Calculated properties

Within r2SCAN+rVV10, Ba6Al2O8(O2) (I4/m) is found to have a G-modulus of 23 GPa and an E of 62 GPa. Within r²SCAN, PdSb2O6 (P-31m) is found to have a G-modulus of 65 GPa and an E of 169 GPa. Within r²SCAN, Ta4FeSi (P4/mcc) is found to have a G-modulus of 124 GPa and an E of 314 GPa. Within r²SCAN, ordered In0.5Ga0.5AlO3 (Pna21) is found to have a G-modulus of 59 GPa and an E of 155 GPa. Within r2SCAN+rVV10, AgCd2GaSe4 (Cm) is found to have a G-modulus of 14 GPa and an E of 39 GPa. Within r2SCAN+rVV10, Hg4CdS5 (I-4m2) is found to have a G-modulus of 14 GPa and an E of 38 GPa. ordered BaHf0.5Ti0.5O3 (Fm-3m) was studied in r2SCAN+rVV10, where its G-modulus equals 115 GPa and its E equals 285 GPa. Within r²SCAN, InSbO4 (P2/c) is found to have a G-modulus of 79 GPa and an E of 207 GPa. Within r²SCAN, ZrAuZn4 (I-4m2) is found to have a G-modulus of 30 GPa and an E of 82 GPa. Within r²SCAN, RaCa6O(PO4)4 (R-3m) is found to have a G-modulus of 51.9 GPa and an E of 132 GPa. ZrWN2 (Pnma) was studied in r²SCAN, where its G-modulus equals 159 GPa and its E equals 405 GPa. Within r²SCAN, TbMgGa3 (I-4m2) is found to have a G-modulus of 31 GPa and an E of 81 GPa. Within LDA, Ti6C5 (C2/m) is found to have a G-modulus of 179 GPa and an E of 427 GPa. Li5GaGe2O8 (Pc) was studied in r²SCAN, where its G-modulus equals 46 GPa and its E equals 117 GPa. Within r²SCAN, TbFeAl (Amm2) is found to have a G-modulus of 55 GPa and an E of 133 GPa. Within r2SCAN+rVV10, Y4TeS2 (R-3m) is found to have a G-modulus of 41 GPa and an E of 104 GPa. Sc2V4O9 (P-3c1) was studied in r²SCAN, where its G-modulus equals 87 GPa and its E equals 229 GPa. Within r²SCAN, NbReSi (P-62m) is found to have a G-modulus of 133 GPa and an E of 341 GPa. Within r²SCAN, Sr3CuGa2 (C2/c) is found to have a G-modulus of 15 GPa and an E of 40 GPa. Within r2SCAN+U, TlFeO3 (Pnma) is found to have a G-modulus of 73 GPa and an E of 192 GPa. Y4SiS3 (I4/mmm) was studied in r2SCAN+rVV10, where its G-modulus equals 61 GPa and its E equals 149 GPa. Within r2SCAN+rVV10, LaAg(CO3)2 (Pmc21) is found to have a G-modulus of 27 GPa and an E of 74 GPa. Within r2SCAN+rVV10, Ag2ZrF7 (C2/c) is found to have a G-modulus of 21 GPa and an E of 58 GPa. FeNi5Al2 (Pbam) was studied in r²SCAN, where its G-modulus equals 89 GPa and its E equals 232 GPa. Within r²SCAN, L12 Pd3Sn (Pm-3m) is found to have a G-modulus of 62 GPa and an E of 165 GPa. W11Al4 (P42/mnm) was studied in r²SCAN, where its G-modulus equals 144 GPa and its E equals 365 GPa. NaZn2GaSe4 (I-42m) was studied in r2SCAN+rVV10, where its G-modulus equals 17 GPa and its E equals 46 GPa. tausonite (SrTiO3) was studied in r2SCAN+rVV10, where its G-modulus equals 109 GPa and its E equals 271 GPa. In experiments on SrTiO3 (Pm-3m), the shear modulus is 116.8 GPa and the Young's modulus is 285 GPa. Gd2SnSe5 (Pbam) was studied in r²SCAN, where its G-modulus equals 37 GPa and its E equals 94 GPa. Within r2SCAN+rVV10, Hg2InBi5 (Cm) is found to have a G-modulus of 8 GPa and an E of 21 GPa. Within r²SCAN, PrCu2Si (Cmcm) is found to have a G-modulus of 38 GPa and an E of 100 GPa. Within r²SCAN, V3GaC2 (P63/mmc) is found to have a G-modulus of 152 GPa and an E of 369 GPa.